First-principles data

[DFT (LDA)] C (R-3m), +1.2% uniaxial strain along [0001]: volume = 9.0 Å³/atom; vs experiment: unstrained C (Fd-3m): volume 5.67 Å³/atom (293 K, diffraction)
[DFT-HSE06] Mg2Zn2S3Te (Cmmm, No. 65): volume = 18.9 Å³/atom
[vdW-DF2] Sc4Te3 (R-3m, No. 166): min. optical phonon freq. at Γ (imag. as negative) = 57.43 cm^-1
[SOGGA] HfTiS4 (C2/c, No. 15) (remark: doubtful: it includes the strain energy of another functional's geometry): formation enthalpy = -1.43 eV per atom
[r2SCAN+rVV10] KNaLiAsS4 (I-4, No. 82): effective mass of electrons = 0.80 mₑ
[PET-OMat-S (machine-learned potential)] hexagonal close-packed Zr: volume = 23.4 Å³/atom; vs experiment: volume 23.28 Å³/atom (diffraction)
[DFT-r2SCAN] Al7P3As2Sb2 (R3m): ρ = 3.396 g/cm3, mean nearest-neighbor separation = 2.445 angstrom, lattice constant a = 4.050 angstrom, lattice parameter c = 69.71 angstrom, mean distance d_avg of the 4 nearest atoms from the Al site = 2.486 angstrom
[GAM] BePb3S4 (C2/m, No. 12): effective mass of electrons = 0.33 mₑ
[DFT-HSE06] TiV2S4Se2 (P-3m1, No. 164) (remark: doubtful: it includes the strain energy of another functional's geometry): formation enthalpy = -1.11 eV per atom
[DFT-r2SCAN] KMgBiCl6 (P312, No. 149): effective mass of electrons = 1.35 mₑ
[DFT-PBEsol] MoAl4 (I4/m, No. 87): volume = 15.1 Å³/atom
[DFT-r2SCAN] K2Li2SnTe4 (Fmm2, No. 42), +1.2% biaxial strain in the (001) plane: static dielectric constant κ = 9.8
[r2SCAN+D3(BJ)] baddeleyite-type NbNO, +1% biaxial strain in the (010) plane: min. optical phonon freq. at Γ (imag. as negative) = 153.5 cm^-1, mean clamped-ion dielectric constant = 9.351, static refractive index n(0) averaged over directions = 3.058
[DFT (LDA)] RbVN2 (I-42d, No. 122) (remark: doubtful: it includes the strain energy of another functional's geometry): formation enthalpy = -1.05 eV per atom
[DFT-PBEsol] Ca2S3O3 (C2, No. 5) (remark: doubtful): mean clamped-ion dielectric constant = 6.289, static refractive index n(0) averaged over directions = 2.508
[HISS+SOC] MgCd2ZnTe4 (R3m): computed energy band gap = 1.79 eV
[DFT-HSE06] TaW2Mo3 (P4/mmm, No. 123): B0 = 290 GPa
[RS-DDH] Ca2LaNbO6 (R3, No. 146): computed energy band gap = 6.02 eV
[DFT (LDA)] Sr4SbPBr2 (I-4m2, No. 119), at 4 GPa: computed lowest direct bandgap = 0.698 eV
[LC-ωPBE] TiGe3C4 (P3m1, No. 156): computed lowest direct bandgap = 6.979 eV
[DFT-HSE06] Rh2CuSn (I4/mmm): computed energy band gap = 0.00 eV
[r2SCAN+D3(BJ)] InAlPAs (P-4m2, No. 115): formation enthalpy = -0.50 eV per atom
[DFT-r2SCAN] TiAgB (Cmcm, No. 63): volume = 12.6 Å³/atom
[AM05] L21 YPd2Sn, at 5 GPa: DOS within ~0.2 eV of EF = 0.502 states/eV per atom, mean carrier speed at the Fermi energy = 5.029 10⁵ m/s